ZnCo4Hf (space group F-43m) by HSE → density of states within about 0.4 eV of the Fermi energy 0.377 states/eV per atom, spin polarization near the Fermi level -3.98 %, highest spin moment of any atom 1.963 μB
ordered Hf0.5Zr0.5RhPdAg (space group Pmmm), periodic 2/2 multilayer by r²SCAN → V/N 16.1 A^3/atom
BaSrCaIn2Sb4 (space group Cm), 1 + 1 superlattice by r²SCAN → computed bandgap energy 0.00 eV
AlTe (space group P63/mmc) by r2SCAN+D3(BJ)-ATM → V/N 24.7 A^3/atom
AlMgZn2Y4 (space group P4/mmm), periodic 1/1 multilayer by GGA-PBEsol → formation energy -0.32 eV atom⁻¹
VRu2Zn (space group Fm-3m) by GGA-PBEsol (remark: doubtful: two programs disagree under PBEsol) → real refractive index (589 nm) 4.905, k (589 nm) 5.014, k (193 nm) 2.322
ordered NbSe0.5S0.5 (space group Pmm2), periodic 4/4 multilayer by r²SCAN → formation energy -0.86 eV atom⁻¹
ordered GeS0.5Te0.5 (space group Pm) by rev-vdW-DF2 (remark: doubtful) → real refractive index (589 nm) 4.664
PbSnPt6 (space group Fm-3m), periodic 1/1 multilayer by PET-OMat-S (machine-learned potential) → bulk modulus K 180 GPa
Mg2AuAgY4 (space group P4/mmm), periodic 1/1 multilayer by PET-OMat-S (machine-learned potential) → V/N 25.3 A^3/atom
Hg3Cd3S4Se2 (space group P1), periodic 1/1 multilayer by GGA-PBEsol → bulk modulus K 58 GPa
PdCuHf2 (space group P4mm), periodic 1/1 multilayer by HSE → formation energy -0.48 eV atom⁻¹
VB (space group Pnma) by r²SCAN → V/N 9.0 A^3/atom [measured: VB (Cmcm): volume 9.43 Å³/atom (diffraction)]
ordered Nb2Co3Si0.5Ge0.5 (space group P-3m1), periodic 1/1 multilayer by MACE-MPA-0 (machine-learned potential) → bulk modulus K 226 GPa
hexagonal YSi2 by mBEEF (remark: doubtful: it includes the strain energy of another functional's geometry) → formation energy -0.45 eV atom⁻¹
Cu3Pt (space group I4/mmm) by PET-OMat-S (machine-learned potential) → formation energy -0.14 eV atom⁻¹ [measured: Cu3Pt (Pm-3m): formation enthalpy -43.2 kJ/mol]
ζ-Nb4C3 by r²SCAN → formation energy -0.70 eV atom⁻¹
Ni2PtMn (space group I-4m2) by r²SCAN (remark: not the ground state) → formation energy -0.29 eV atom⁻¹
BiInNiCo (space group Pmn21) by vdW-DF-C09 → V/N 17.9 A^3/atom
CoIr2Mn (space group P4/mmm) by r2SCAN+rVV10 (remark: doubtful) → net spin moment 0.11 μ_B/atom
GaSe, nanosheet, 180°-twisted bilayer, Se-on-Se stacking by DFT-LDA → adhesion energy between the two layers 0.065 J m⁻²
Ga2TeS (space group P63mc) by DFT-LDA → computed bandgap energy 0.63 eV
Ni3Cu3Mo2 (space group P-6m2) by MS-B86bl → density of states within about 0.4 eV of the Fermi energy 1.117 states/eV per atom
InCuY2C (space group P4/mmm) by GGA-PBEsol → V/N 19.2 A^3/atom